DD-PBE0 run on Zn2SSe (space group I-42d) finished: calculated Eg = 2.89 eV
HSE06 run on anticotunnite dilithium oxide, ε_biax = -2.4% in the (001) plane finished: calculated Eg = 7.83 eV [experiment: unstrained Li2O (Fm-3m): band gap = 8.0 eV]
HSE06 run on Mg2CdC3N6 (space group C2/m) finished: calculated Eg = 4.22 eV
DD-PBE0 run on BaBi2Al2O7 (space group R32), -1.5% biaxial strain in the (0001) plane finished: calculated Eg = 5.65 eV
r2SCAN run on Cd1 Se1 Te2 Zn2 (space group I-4m2) finished: calculated Eg = 1.30 eV
GW (G₀W₀@r²SCAN) run on lithium hafnium platinum oxide Li4HfPtO6 (space group C2) finished: calculated Eg = 4.54 eV
HSE06 run on Ba2Bi3 intermetallic (space group Immm), ε_biax = +1% in the (001) plane finished: calculated Eg = 0.00 eV [experiment: unstrained Ba2Bi3 (Immm): band gap = 0 eV (a metal, no gap)]
r²SCANh run on Al2AsSb (space group P-4m2), +2.4% biaxial strain in the (001) plane, other dimensions held finished: calculated Eg = 1.47 eV
r2SCAN run on barium strontium manganese oxide Ba2SrMn2O8 (space group R-3m), +1.5% biaxial strain parallel to (0001), zero out-of-plane strain finished: calculated Eg = 1.72 eV
HSE12 run on CaFe2Si2 (space group I4/mmm), +1% uniaxial strain along [100] finished: calculated Eg = 0.00 eV
HSE06 run on SrClBr (space group P4/nmm) finished: calculated Eg = 5.40 eV
PBEsol run on MnNi intermetallic (space group P-6m2) (remark: not the ground state; doubtful) finished: calculated Eg = 0.00 eV [experiment: MnNi (L1_0, P4/mmm): band gap = 0 eV (a metal, no gap)]